Computed values

When Rb₃TeH [Pm-3m, #221] is calculated with PBEsol, the static k value is 11.9. We ran HSE06 on Ag₂HfP₂ [P-3m1, #164] and found that its volume is 18.4 Å³/atom. We ran r²SCAN on ε-TiO (+4.5% (0001) biaxial strain, out-of-plane dimension fixed) and found that its computed VBM–CBM gap is 0.00 eV. When Sn₃Pb₃S₂Se₄ [C2, #5] ((010) in-plane biaxial strain of +1%) is calculated with N12 (remark: without LO-TO splitting), the top zone-centre optical mode is 180 cm-1. When CrB-type YSi is calculated with LDA, the mean density of states in a window of roughly ±0.2 eV centred on EF is 0.551 states/eV per atom and the mean carrier speed at the Fermi energy is 4.129 10⁵ m/s. We ran r²SCAN on ZrSc₂Pt₃Pd₃In₃ [Imm2, #44] and found that its volume is 17.6 Å³/atom. We ran HSE06 on FeCoNi2 [P4/mmm] (+2% biaxial strain in the (001) plane) and found that its computed VBM–CBM gap is 0.00 eV. When LaNiAl [C2/m, #12] is calculated with HSE06, the computed VBM–CBM gap is 0.00 eV. When LaNiAl (phase not stated) is measured, the band gap is 0 eV (a metal, no gap). We ran LDA on KTe [Pbam, #55] ((001) in-plane biaxial strain of -2.4%) and found that its volume is 31.0 Å³/atom. In the lab, unstrained KTe (P63/mmc) shows a volume of 42.70 Å³/atom (diffraction). When V₄GaGeC₂ [P-6m2, #187] is calculated with PET-OMat-S (machine-learned potential), the bulk modulus K is 170 GPa. When SrMgCu [P4/nmm] is calculated with r²SCAN, the formation energy from the elements is -0.03 eV per atom. We ran HSE06 on Ge₃Se₂Te [P2₁/m, #11] and found that its computed direct gap Eg,dir is 0.774 eV.